Calculated properties

PBEsol gives VRe3C2 (P63/mmc) a mean atomic volume of 11 Å3/atom.
r2SCAN+rVV10 predicts that Sr2TeBr2 (P-3m1) has a mean atomic volume of 35 Å3/atom.
r2SCAN+rVV10 gives Ac2TeSe (P4/mmm) a mean atomic volume of 31 Å3/atom.
r2SCAN predicts that In2TeS (R3m) has a mean atomic volume of 32 Å3/atom.
r2SCAN predicts that scheelite calcium wolframate has a mean atomic volume of 13 Å3/atom. Experimentally, it has a volume of 13.04 Å³/atom (298 K, diffraction).
r2SCAN gives Zr7C6 (C2/m) a mean atomic volume of 14 Å3/atom.
PBEsol gives RaRhAl4 (Pmma) a mean atomic volume of 22 Å3/atom.
r2SCAN gives Ba7Sr6Hg(O2)14 (P1) a mean atomic volume of 16 Å3/atom.